Calculated properties

Task: estimate the DFT-PBEsol result for monoclinic ZnMg₅O₆ (C2/m, monoclinic).
Answer: effective mass of electrons 0.33 m₀

Task: estimate the DFT-PBEsol result for RuCrCoSi (F-43m) (remark: without LO-TO splitting).
Answer: highest optical phonon frequency at Γ 306 cm⁻¹

Q: What does DFT (LDA) give for berlinite (AlPO₄) (P3₁21, trigonal) (remark: doubtful)?
A: The hole effective mass (harmonic mean over directions) is 3.655 m₀.

Q: What does MACE-MPA-0 (machine-learned potential) give for RhAuPb4 (I422)?
A: The formation energy from the elements is -0.05 eV/atom.

Q: What does DFT-r2SCAN give for 211 MAX phase AlZr₂C (-3% equibiaxial strain in (0001), other strain components zero)?
A: The DOS near E_F (about ±0.2 eV) is 0.338 states/eV per atom, the energy difference ΔE with respect to the unstrained lattice is 35.33 meV/atom and the average in-plane stress (tensile positive) is -11.47 GPa.

Q: What does DFT-r2SCAN give for monoclinic AlScN₂ (Cm, monoclinic) (-1% biaxial strain parallel to (010))?
A: The hole effective mass (harmonic mean over directions) is 2.711 m₀.

Task: estimate the optB88-vdW result for fluorite-type CoSi₂.
Answer: DOS near E_F (about ±0.2 eV) 0.353 states/eV per atom and average Fermi velocity 7.372 10⁵ m/s

Task: estimate the DFT-PBEsol result for hexagonal CoGe (P6₃/mmc, hexagonal).
Answer: calculated band gap 0.00 eV
Experiment gives CoGe (P213) a band gap of 0 eV (metallic, no gap).

Q: What does DFT-PBEsol give for tetragonal MgCl₂ (P4₂/mnm, tetragonal) (+2% biaxial strain parallel to (001))?
A: The calculated band gap is 4.31 eV.
In experiments on unstrained MgCl2 (R-3m), the band gap is 7.5 eV (estimated from Cl K X-ray emission and absorption spectra).

Q: What does DFT-PBE give for Cr2PI (Pmn21) (+1% uniaxial strain along [001])?
A: The calculated band gap is 0.00 eV.

Task: estimate the SevenNet-0+D3(BJ) (machine-learned potential) result for orthorhombic Sr₂OI₂ (Cmmm, orthorhombic).
Answer: volume 30.1 A^3/atom
Experimentally, Sr2OI2 (Ibam) has a volume of 31.09 Å³/atom (173 K, diffraction).

Task: estimate the DFT (LDA) result for rutile SnO2 (P42/mnm) (+0.8% biaxial strain in the (001) plane).
Answer: energy difference ΔE with respect to the unstrained lattice 1.446 meV/atom and average in-plane stress (tensile positive) 2.446 GPa